Calculated properties

Task: estimate the PBE+U result for Cu2MnO2F in P-1.
Answer: largest single-site spin moment (m_max) 4.500 Bohr magnetons

Q: What does vdW-DF2 give for NiWO4 in P2/c?
A: The largest single-site spin moment (m_max) is 1.572 Bohr magnetons and the median optical transition energy is 4.229 eV.
In the lab, it shows an ordered moment of 2.25 μB (single crystal, for Ni, single-crystal neutron diffraction).